{"formula": "CrKRbF6", "sg": "P63mc", "xc": "PBE+U", "a-axis length [Å]": 5.981, "lattice constant c [Å]": 9.775}
{"formula": "MoReO6", "sg": "Cmmm", "xc": "WC", "density of states within about 0.4 eV of the Fermi energy [states/eV per atom]": 0.220}
{"formula": "3C-AlN", "case": "(111) biaxial strain, ε = -1%", "xc": "MACE-MPA-0+D3(BJ) (machine-learned potential)", "lowest q = 0 optical phonon frequency ν_opt (minus sign if imaginary) [cm⁻¹]": 646.8}
{"formula": "Ca2Pb3Si3", "sg": "P-4m2", "xc": "PW91", "calculated energy band gap [eV]": 0.00}
{"formula": "ZnFeC2O6", "sg": "P-1", "xc": "PBE+U", "enthalpy of formation [eV per atom]": -1.81}
{"formula": "SrHF", "sg": "F-43m", "xc": "GGA-PBEsol", "volume per atom [Å³ per atom]": 16.0}
{"formula": "AuNaClBr", "sg": "R3m", "xc": "MACE-MPA-0 (machine-learned potential)", "lowest q = 0 optical phonon frequency ν_opt (minus sign if imaginary) [cm⁻¹]": 24.70}
{"formula": "GeBi2Te4", "case": "two-dimensional crystal", "xc": "HSE03", "remark": "doubtful", "CBM depth below vacuum [eV]": 4.12}
{"formula": "Ga4N2PAs", "sg": "P3m1", "case": "uniaxially strained by +1.5% along [0001]", "xc": "DFT-LDA", "volume per atom [Å³ per atom]": 15.9}
{"formula": "WIn6O12", "sg": "R-3", "case": "uniaxially strained by -1% along [11-20]", "xc": "CHGNet 0.3.0 (machine-learned potential)", "strain energy [meV atom⁻¹]": 0.313, "σ (uniaxial, tension positive) [GPa]": -0.848}
{"formula": "ordered In0.8Al0.2P", "sg": "Cm", "case": "uniaxially strained by -0.75% along [010]", "measured": "In0.8Al0.2P (P63mc): band gap = 1.8 eV (nanostructure, 300 K, broad cathodoluminescence peak assigned to the shell)", "xc": "GGA-PBEsol", "calculated energy band gap [eV]": 0.96}
{"formula": "Ga3AlAs3Sb", "sg": "Cm", "case": "+5.4% shear strain between [010] and [100]", "xc": "HSE06@PBE", "calculated energy band gap [eV]": 0.98}